Q: What does vdW-DF3-opt1 give for rhombohedral GeNH6F (R3m, rhombohedral)?
A: The average volume per atom is 10 Å³/atom.

Task: estimate the PET-MAD-S 1.6 (machine-learned potential) result for tetragonal Ga2In2Ba (I4/mmm, tetragonal) ((110)-plane biaxial strain: +2.4%).
Answer: strain energy per atom 7.899 meV/atom and mean in-plane stress (negative in compression) 1.935 GPa

Q: What does mBEEF give for rhombohedral ZnMgNaBO3Br2 (R3, rhombohedral)?
A: The theoretical minimum direct energy gap is 4.923 eV.

Task: estimate the r2SCAN result for Zn2SnGeN4 (I-4) (+0.5% uniaxial strain along [001]).
Answer: lowest Γ-point phonon frequency excluding acoustic modes (imaginary reported as negative) 154.8 1/cm, direction-averaged lattice contribution to the thermal conductivity at room temperature 43.72 W/m·K, lattice thermal conductivity perpendicular to the c axis at room temperature 42.38 W/m·K, lattice thermal conductivity parallel to c (300 K) 46.40 W/m·K and average lattice thermal conductivity of the isotopically pure crystal at room temperature 47.35 W/m·K

Q: What does AM05+SOC give for hexagonal Ni5Pt (P-6m2, hexagonal)?
A: The total magnetic moment per atom is 0.6 μ_B/atom.

Q: What does MACE-MPA-0 (machine-learned potential) give for orthorhombic InPt2Zn (Pmm2, orthorhombic) ((010)-plane biaxial strain: +0.5%)?
A: The average volume per atom is 17 Å³/atom.

Task: estimate the CAM-B3LYP result for monoclinic SrGeN2O8 (C2/m, monoclinic).
Answer: average volume per atom 11 Å³/atom

Q: What does PBEsol give for rhombohedral Bi6Ag3PtNi2 (R-3, rhombohedral) (+1% biaxial strain parallel to (0001), zero out-of-plane strain)?
A: The density of electronic states g(E) within roughly 0.4 eV on either side of the Fermi level is 0.418 states/eV per atom, the strain energy per atom is 2.739 meV/atom and the mean in-plane stress (negative in compression) is 1.846 GPa.

Q: What does r2SCAN give for K2ZrClI3Br2 (Cm)?
A: The formation energy per atom is -1.8 eV atom⁻¹.

Measurements on PbSb2O6 (P-31m) find an optical gap of 3.54 eV (taking the edge as indirect, at an unstated temperature, by diffuse reflectance, on a powder).
Q: What does GW (G₀W₀@r2SCAN) give for PbSb2O6 (C2/m) (on the lattice of PbV2O6)?
A: The theoretical bandgap is 2.3 eV.

Q: What does PBEsol+DMFT give for Ru2Co2Ni (P2/m) (-3% biaxial strain in the (001) plane)?
A: The largest long-lived d-shell local moment in the paramagnetic state is 1.005 Bohr magnetons, the largest instantaneous d-shell magnetic moment is 1.680 Bohr magnetons and the quasiparticle mass renormalization is 2.144.

Task: estimate the HSE06+D3(BJ) result for monoclinic LuBrI2 (P21/m, monoclinic).
Answer: average volume per atom 34 Å³/atom

Task: estimate the r2SCAN+rVV10 result for monoclinic N2S3O (Cc, monoclinic).
Answer: theoretical bandgap 2.4 eV

Q: What does SevenNet-l3i5 (machine-learned potential) give for trigonal Zn6AuCa2 (P-3m1, trigonal)?
A: The lowest Γ-point phonon frequency excluding acoustic modes (imaginary reported as negative) is 57.67 1/cm.

Task: estimate the LDA result for triclinic InAgP2Se5S (P1, triclinic) (remark: doubtful).
Answer: hole effective mass m_h* harmonically averaged over directions 0.808 m_e

Task: estimate the PBEsol result for TaAsO5 (P4/nmm) (-1.2% uniaxial strain along [110]).
Answer: lowest Γ-point phonon frequency excluding acoustic modes (imaginary reported as negative) -73.49 1/cm, average high-frequency dielectric constant 4.383 and mean long-wavelength refractive index 2.094